Computed values

We ran DFT-PBEsol on Zr3SiO8 (space group I-42m) (on the lattice of Zr3GeO8) and found that its calculated lowest direct band-gap energy E_dir is 4.083 eV. When ZnCdPbMgTe₄ (space group No. 10) is calculated with B3PW91, the calculated lowest direct band-gap energy E_dir is 1.529 eV. We ran SCAN0 on Ba₃PCl₃ (space group No. 221) (on the lattice of Sr3PCl3) and found that its calculated lowest direct band-gap energy E_dir is 1.936 eV. In the lab, unstrained ZnP2 (P43212) shows a smallest direct gap of 2.46 eV (at an unstated temperature). We ran AM05+U on alpha-zinc diphosphide (+4.5% shear strain between [001] and [100]) and found that its calculated lowest direct band-gap energy E_dir is 1.496 eV.